First-principles data

Within BEEF-vdW, Zn2PN3 [Cmc21] is found to have a lattice constant a of 9.433 Å, a unit-cell edge length b of 5.518 Å and a lattice parameter c of 4.993 Å. When it is measured, a = 9.418, b = 5.44, c = 4.948 Å (powder X-ray diffraction, on the paper's own axes). Cr5Ge3 [No. 140] was studied in vdW-DF2, where its lattice constant a equals 9.637 Å and its lattice parameter c equals 4.929 Å. In experiments on it, a = 9.427, c = 4.786 Å (D8m). gadolinium ferrite (GdFeO3) [No. 62] was studied in optB86b-vdW, where its lattice constant a equals 5.646 Å, its unit-cell edge length b equals 7.627 Å and its lattice parameter c equals 5.312 Å. When it is measured, a = 5.598, b = 7.671, c = 5.352 Å (295 K, powder XRD, on the paper's own axes). Within HSE06, strontium bismuth niobium oxide (SrBi2Nb2O9) [No. 36] is found to have a lattice constant a of 25.080 Å, a unit-cell edge length b of 5.565 Å and a lattice parameter c of 5.605 Å. Experiment gives SrBi2Nb2O9 (Cmc21) a = 25, b = 5.506, c = 5.506 Å (diffraction, on the paper's own axes). Within r²SCAN+D3, chalcopyrite copper gallium ditelluride is found to have a lattice constant a of 5.995 Å and a lattice parameter c of 11.945 Å. In experiments on it, a = 6.013, c = 11.92 Å (chalcopyrite). Within PBE, Pb2NbO2(SeO3)2Cl [No. 4] is found to have a lattice constant a of 8.933 Å, a unit-cell edge length b of 5.496 Å and an angle between the a and c axes of 112.89 deg. YAlO3 [Pnma] was studied in r²SCAN, where its lattice constant a equals 5.324 Å and its unit-cell edge length b equals 7.376 Å. Experimentally, it has a = 3.68 Å (perovskite, cubic or pseudocubic cell, on the paper's own axes). lead hafnium oxide (PbHfO3) [No. 55] was studied in optB86b-vdW, where its lattice constant a equals 5.854 Å, its unit-cell edge length b equals 11.749 Å and its lattice parameter c equals 8.196 Å. Measurements on it find a = 5.856, b = 11.729, c = 8.212 Å (100 K, diffraction, on the paper's own axes). Within HSEsol, rock-salt TiN [Fm-3m] is found to have a lattice constant a of 4.180 Å. Experimentally, it has a = 4.23 Å. Within B3LYP, Ag2Nb(S2)(P2S6) [Pnma] is found to have a lattice constant a of 12.805 Å, a unit-cell edge length b of 27.212 Å and a lattice parameter c of 7.010 Å. When it is measured, a = 12.219, b = 26.372, c = 6.752 Å (diffraction, on the paper's own axes). α-BeCl2 [Ibam] was studied in optB86b-vdW, where its lattice constant a equals 5.147 Å, its unit-cell edge length b equals 9.725 Å and its lattice parameter c equals 5.217 Å. Experiment gives it a = 5.285, b = 9.807, c = 5.227 Å (diffraction, on the paper's own axes). Within B3LYP, double perovskite Ba2CoWO6 is found to have a lattice constant a of 8.201 Å. Measurements on it find a = 8.108 Å (diffraction).